Formula	Space group	System	experiment	Theory	Remark	Result
Ga3InSc2N6	No. 6	Sn substitutional on Ga (site 3 of 3), 1 in 6	-	PBEsol	-	length of lattice vector a 5.433 Å; unit-cell edge length b 3.142 Å; cell length c 7.682 Å; average bond length at the dopant site (6 nearest neighbors) 2.220 Å; change in cell volume per atom 3.432 %
TiWTe4	No. 187	Br substitutional on Te (next to 3 W), 1 in 16	-	rev-vdW-DF2	-	length of lattice vector a 3.603 Å; cell length c 13.79 Å; average bond length at the dopant site (3 nearest neighbors) 2.634 Å; change in cell volume per atom -1.184 %
Co3S4	No. 227	Mn substitutional on Co (6-fold site), 16.7% Mn	-	PBE	doubtful	length of lattice vector a 9.372 Å; average bond length at the dopant site (6 nearest neighbors) 2.329 Å; change in cell volume per atom 2.541 %
In4GaAs5	Cm	N substituting for As (site 1 of 5), 1 in 15	-	r²SCAN	-	length of lattice vector a 7.279 Å; unit-cell edge length b 4.207 Å; cell length c 17.36 Å; average bond length at the dopant site (4 nearest neighbors) 2.237 Å; change in cell volume per atom -3.809 %
wurtzite InSb	No. 186	-	InSb (F-43m): density = 5.76 g/cm³ (solid at its melting point); InSb (P63mc): a = 4.571, c = 7.522 Å (nanostructure, X-ray diffraction)	PBE	-	length of lattice vector a 4.681 Å; cell length c 7.699 Å; ρ_calc 5.378 g/cc; average nearest-neighbor distance 2.871 Å; smallest interatomic separation 2.871 Å
KLaTi2O6	P4/mmm	N substituting for O (site 2 of 3), 8.33% N	-	LDA	-	length of lattice vector a 3.854 Å; cell length c 7.821 Å; average bond length at the dopant site (2 nearest neighbors) 1.927 Å; change in cell volume per atom 1.080 %
LaYO3	P3m1	-	-	PBE	-	length of lattice vector a 3.812 Å; cell length c 6.049 Å; ρ_calc 6.018 g/cc; average nearest-neighbor distance 2.329 Å; smallest interatomic separation 2.221 Å
wurtzite GaAs	-	-	a = 3.989, c = 6.564 Å (powder); GaAs (zincblende, F-43m): density = 5.32 g/cm³ (300 K)	PBE	-	length of lattice vector a 4.050 Å; cell length c 6.672 Å; ρ_calc 5.069 g/cc; average nearest-neighbor distance 2.484 Å; smallest interatomic separation 2.484 Å
spinel ZnGa2O4	Fd-3m	-	a = 8.34 Å (H1_1 (spinel type), diffraction)	PBE	-	length of lattice vector a 8.464 Å
Ge2SiN4	No. 74	-	-	PBE	-	length of lattice vector a 5.736 Å; unit-cell edge length b 5.765 Å; cell length c 8.138 Å
orthorhombic tridymite (SiO2)	No. 20	-	a = 5.034, b = 8.755, c = 8.212 Å (diffraction, on the paper's own axes), density = 2.26 g/cm³ (α-tridymite, natural mineral)	PBEsol	-	length of lattice vector a 4.982 Å; unit-cell edge length b 8.839 Å; cell length c 8.312 Å; ρ_calc 2.181 g/cc; average nearest-neighbor distance 1.615 Å; smallest interatomic separation 1.610 Å
PdS2	No. 61	-	a = 5.46, b = 5.541, c = 7.531 Å (powder, on the paper's own axes), density = 4.91 g/cm³	LDA	-	length of lattice vector a 5.471 Å; unit-cell edge length b 5.531 Å; cell length c 6.943 Å; ρ_calc 5.391 g/cc; average nearest-neighbor distance 2.155 Å; smallest interatomic separation 2.077 Å
SnSiO4	No. 3	Cl substitutional on O (site 2 of 6), 8.33% Cl	-	PBEsol	-	length of lattice vector a 6.032 Å; unit-cell edge length b 5.374 Å; cell length c 8.870 Å; average bond length at the dopant site (2 nearest neighbors) 2.235 Å; change in cell volume per atom 11.78 %
zinc blende TiC	-	N substitutional on C, 6.25% N	-	PBEsol	-	length of lattice vector a 4.673 Å; average bond length at the dopant site (4 nearest neighbors) 1.997 Å; change in cell volume per atom -0.692 %
IrRh2Co3	P1	-	-	r²SCAN	-	length of lattice vector a 2.671 Å; unit-cell edge length b 4.917 Å; cell length c 6.250 Å; ρ_calc 12.57 g/cc; average nearest-neighbor distance 2.528 Å; mean separation ⟨d⟩ between iridium and its 12 closest neighbors 2.614 Å
Zn2STe	No. 160	-	-	PBEsol	-	length of lattice vector a 4.042 Å; cell length c 19.83 Å